DFT results

DFT (PBE) run on delafossite CuAlO2 (R-3m), +2.4% biaxial strain in the (0001) plane, other dimensions held (remark: without LO-TO splitting) finished: highest optical phonon frequency at Γ = 702 cm^-1 [measured: unstrained CuAlO2 (delafossite, R-3m): highest zone-centre phonon 767 cm⁻¹ (powder, Raman spectroscopy)]
SCAN run on orthorhombic W2TiVO8 (Pmmm), -1.5% biaxial strain in the (001) plane (remark: doubtful) finished: density of states N(E) averaged over approximately E_F ± 0.4 eV = 0.556 states/eV per atom
GFN1-xTB (tight binding) run on TaMo3S8 (Imm2), +4.5% biaxial strain in the (010) plane (remark: doubtful: it relaxed to a cell whose proportions differ from the given one's by over 8%) finished: density of states N(E) averaged over approximately E_F ± 0.4 eV = 0.401 states/eV per atom, energy relative to the unstrained structure = 39.65 meV/atom, mean biaxial stress (tension positive) = 7.327 GPa
DFT (PBEsol) run on monoclinic Ag4CuInSn2 (Pm), -2% biaxial strain in the (010) plane (remark: doubtful) finished: energy relative to the unstrained structure = 4.673 meV/atom
DFT (PBE) run on L12 VPt3, -1.5% biaxial strain in the (111) plane finished: density of states N(E) averaged over approximately E_F ± 0.2 eV = 1.098 states/eV per atom, Fermi-surface average of v_F = 2.592 10⁵ m/s, degree of spin polarisation around E_F = 72.45 %, highest spin moment of any atom = 1.424 μ_B, energy relative to the unstrained structure = 10.53 meV/atom, mean biaxial stress (tension positive) = -7.663 GPa [measured: unstrained VPt3 (phase not stated): ordered moment 1 μB (for V, 1.7 K, atomically ordered)]
WC run on trigonal Cd4SSeTe2 (P3m1), +1% uniaxial strain along [0001] (remark: doubtful: the gap is so narrow that the bands may be crossed or inverted) finished: calculated band gap = 0.02 eV
r²SCAN+rVV10 run on BaWO4 (I41/a), at 6 GPa finished: effective mass of electrons = 1.68 m_0
PET-OMat-S+D3(BJ) (machine-learned potential) run on willemite-II trisilicon tetranitride (I-43d) finished: E_f = -1.21 eV per atom [measured: Si3N4 (phase not stated): formation enthalpy -787.8 kJ/mol (298.15 K)]
DFT-LDA run on orthorhombic Na2NiAs2 (Cmcm) finished: E_f = -0.37 eV per atom
DFT (PBE) run on tetragonal La2CuIn (P4/mmm), on the lattice of La2CuAl finished: density of states N(E) averaged over approximately E_F ± 0.2 eV = 1.117 states/eV per atom, Fermi-surface average of v_F = 2.664 10⁵ m/s
DFT (PBE) run on cubic Ru3Rh (Pm-3m) (remark: without LO-TO splitting) finished: highest optical phonon frequency at Γ = 175 cm^-1
PET-OMat-S (machine-learned potential) run on monoclinic Ti2CN (C2/m) finished: total energy with respect to the Cm-ordered phase = 1.903 meV/atom
PBE0 run on rhombohedral LaYCr2O6 (R3), at 7.5 GPa finished: calculated band gap = 5.25 eV
DFT (PBE) run on hexagonal HfNbN2 (P-6m2), +1.5% biaxial strain in the (0001) plane, other dimensions held finished: mean nearest-neighbour distance = 2.254 angstrom, shortest Hf nearest-neighbour distance = 2.289 angstrom, maximum first-shell bond length around hafnium = 2.289 angstrom
DFT (PBEsol) run on monoclinic ZrRuGe2Si2 (C2), -3% uniaxial strain along [010] finished: lattice constant a = 4.845 angstrom, b = 8.118 angstrom, length of lattice vector c = 5.137 angstrom, theoretical density = 7.316 g/cm^3, mean nearest-neighbour distance = 2.649 angstrom, shortest Zr nearest-neighbour distance = 2.657 angstrom
DFT (PBE) run on CdMnTe2 (Cm), +1.5% uniaxial strain along [100] finished: net spin moment = 0.00 μ_B/atom
DFT (PBEsol) run on nickelous bromide (NiBr2), atomically thin sheet, -1% uniaxial strain in its plane, at right angles to a shortest lattice vector finished: calculated band gap = 0.55 eV
r2SCAN meta-GGA run on PtHg4 (Im-3m) finished: E_f = -0.13 eV per atom [measured: formation enthalpy -9.1 kcal/mol]
r2SCAN meta-GGA run on PbSnSSe (Amm2) finished: calculated band gap = 0.89 eV
r2SCAN meta-GGA run on YCu4Al8 (I4/mmm) finished: density of states N(E) averaged over approximately E_F ± 0.4 eV = 0.240 states/eV per atom
DFT (PBEsol) run on ScAl3C3 (P63/mmc), -0.5% uniaxial strain along [0001] finished: energy relative to the unstrained structure = 0.284 meV/atom, uniaxial stress σ (positive in tension) = -1.504 GPa
DFT-LDA run on Si4GeSn3 (Cm) finished: speed of sound (shear waves, polycrystal) = 2.890 km/s, elastic Debye temperature θ_D = 329.6 K
DFT (PBEsol) run on rhombohedral Li2IrReO6 (R3) finished: E_f = -1.57 eV per atom
DFT (PBE) run on rhombohedral Li8VO6 (R-3), +1% biaxial strain in the (0001) plane finished: volume = 8.4 A^3/atom
PET-OMat-S (machine-learned potential) run on orthorhombic FeNiGe2 (Pmc21) finished: wavenumber of the lowest-lying optical phonon at the Brillouin zone centre (negative if imaginary) = 110.7 cm^-1
PET-OMAD-S (machine-learned potential) run on Zr3Ni3Sb4 (I-43d), at 5 GPa (remark: without LO-TO splitting) finished: highest optical phonon frequency at Γ = 297 cm^-1
PET-OMAD-S (machine-learned potential) run on rhombohedral Sc4GaN5 (R-3m), on the lattice of Sc4InN5 (remark: without LO-TO splitting) finished: highest optical phonon frequency at Γ = 629 cm^-1
DFT-LDA run on trigonal SnPtS4 (P3m1), +0.8% biaxial strain in the (0001) plane (remark: doubtful) finished: orientationally averaged effective hole mass (harmonic average) = 1.110 m_0
DFT-LDA run on AgTaO3 (Pm-3m), -3% biaxial strain in the (001) plane finished: orientationally averaged effective hole mass (harmonic average) = 0.785 m_0, energy relative to the unstrained structure = 41.79 meV/atom, mean biaxial stress (tension positive) = -20.05 GPa
DFT (PBE) run on tetragonal Pb3Sn2Se2Te3 (I4mm), +1.5% uniaxial strain along [110] (remark: doubtful: the gap is so narrow that the bands may be inverted) finished: orientationally averaged effective hole mass (harmonic average) = 0.156 m_0
r2SCAN meta-GGA run on B2 TaW finished: density of states N(E) averaged over approximately E_F ± 0.2 eV = 0.692 states/eV per atom, Fermi-surface average of v_F = 7.074 10⁵ m/s
HSE06 hybrid DFT run on tetragonal BaMnSb2 (I4/mmm) finished: highest spin moment of any atom = 4.338 μ_B [measured: ordered moment 3.95 μB (for Mn, at 4 K, by neutron diffraction, on a single crystal)]